Calculated properties

At the r2SCAN+U level, Ba₂Sr₂NiFeMo₂O₁₂ (space group Pmmm) shows a volume of 12.8 Å³ per atom.
At the r²SCAN level, ZrGa₂Al (space group P4/mmm) shows a volume of 17.0 Å³ per atom.
At the r2SCANh level, Ag₂CdSiTeSe₃ (space group Cm) shows a volume of 27.0 Å³ per atom.
At the r²SCAN level, potassium borofluoride (space group Ia-3d) shows a volume of 15.4 Å³ per atom. When KBF4 (Pnma) is measured, the volume is 13.90 Å³/atom (diffraction).
At the r2SCANh level, CuInZrS₃ (space group Cmcm) shows a volume of 21.2 Å³ per atom.
At the r²SCAN level, NaSnSbO3 (space group P213) shows a volume of 20.0 Å³ per atom.
According to r²SCAN, Mn₂Co₃As (space group P-3m1) has a volume of 11.7 Å³ per atom.
At the r²SCAN level, TlCd₂O₂(BO₃) (space group P2/m) shows a volume of 12.8 Å³ per atom.
At the r²SCAN level, Co₁₄Al (space group P4₂/mnm) shows a volume of 11.0 Å³ per atom.
At the r²SCAN level, MgSi₂O₅ (space group Pbam) shows a volume of 11.1 Å³ per atom.
According to r²SCAN, TaV₃O₁₀ (space group P4) has a volume of 12.6 Å³ per atom.
According to HSE06, AgCu₂Ga₃O₆ (space group C2/m) has a volume of 11.3 Å³ per atom.